Simulation summary

- GeO4Si [#3], uniaxially strained by -1% along [001]: r2SCAN volume 13 Å³ per atom
- NaORb [#129]: revPBE+D3(BJ) volume 23 Å³ per atom
- Al3GaSb4 [#25]: LDA volume 27 Å³ per atom
- NbP [#109]: PBE volume 16 Å³ per atom
- WSnO4 [P4/mmm], +1.2% biaxial strain in the (110) plane: PBE volume 11 Å³ per atom [experiment: unstrained WSnO4 (Pnna): volume = 13.65 Å³/atom (diffraction)]
- Hf2InN5Sc2 [#166], uniaxially strained by +2% along [11-20]: MACE-MPA-0 (machine-learned potential) volume 14 Å³ per atom
- NiAs-type SbTi, uniaxially strained by +1% along [0001]: LDA volume 21 Å³ per atom [experiment: unstrained SbTi (P63/mmc): volume = 22.91 Å³/atom (diffraction)]
- rock-salt MgO: AM05 volume 10 Å³ per atom [experiment: volume = 9.34 Å³/atom (diffraction)]
- MoPt5 [#8]: MEAM (force field) volume 15 Å³ per atom
- O4SiSn [#4], -1% equibiaxial strain in (010): PET-MAD-S 1.6 (machine-learned potential) volume 14 Å³ per atom
- Ag2S [#194]: PBEsol volume 17 Å³ per atom [experiment: Ag2S (P21/c): volume = 18.93 Å³/atom (diffraction)]
- Al2O3 [Pnma]: SevenNet-0 (machine-learned potential) volume 8 Å³ per atom [experiment: Al2O3 (R-3c): volume = 8.48 Å³/atom (diffraction)]
- SiSn [#164]: GFN1-xTB (tight binding) volume 26 Å³ per atom
- SnSi3O8 [P-4m2]: SevenNet-0 (machine-learned potential) volume 20 Å³ per atom
- xenotime-type O4PSc, -1% equibiaxial strain in (001): PET-OMat-S (machine-learned potential) volume 11 Å³ per atom [experiment: unstrained O4PSc (I41/amd): volume = 10.50 Å³/atom (diffraction)]
- AgMo2Pt [#25], uniaxially strained by -1.2% along [010]: EAM (force field) volume 17 Å³ per atom
- B20 NiSi, uniaxially strained by -1% along [001]: PBE volume 12 Å³ per atom [experiment: unstrained NiSi (Pnma): volume = 12.09 Å³/atom (diffraction)]
- ZrVS4 [P-3m1], +1% biaxial strain in the (0001) plane: PBE+D3(BJ) volume 19 Å³ per atom
- Cd3MgS6Zn2 [#156], uniaxially strained by -0.75% along [1-100]: PET-OMat-S (machine-learned potential) volume 24 Å³ per atom
- δ3-MoN: PBE+D3(BJ) volume 10 Å³ per atom [experiment: volume = 10.01 Å³/atom (diffraction)]
- CaSb2Zn2 [#164]: PET-OMAD-S (machine-learned potential) volume 25 Å³ per atom [experiment: volume = 25.50 Å³/atom (diffraction)]
- C3Si7 [Imm2]: PBEsol volume 13 Å³ per atom
- Mn6IrPd [P-6m2], +1.6% uniaxial strain along [0001]: PBE volume 12 Å³ per atom
- Co2Fe2Ni7Pt [#25]: EAM (force field) volume 11 Å³ per atom
- BaBiBrSe2 [#107]: PBE+D3(BJ) volume 35 Å³ per atom
- CoPt2Cu [P-6m2]: PET-OMat-S (machine-learned potential) volume 14 Å³ per atom
- Fe4Ni [#166]: MACE-MPA-0 (machine-learned potential) volume 12 Å³ per atom
- Mo3Se8Ta [#187], -1.6% equibiaxial strain in (0001): GFN1-xTB (tight binding) volume 19 Å³ per atom
- cubic double perovskite O6Pb2SbSc: SevenNet-0 (machine-learned potential) volume 14 Å³ per atom
- AlAsIn2P2 [#156], at 2 gigapascals: r2SCAN volume 24 Å³ per atom
- HfO8Zr3 [#38]: SevenNet-0+D3(BJ) (machine-learned potential) volume 11 Å³ per atom
- MoNi [#123]: PBEsol volume 13 Å³ per atom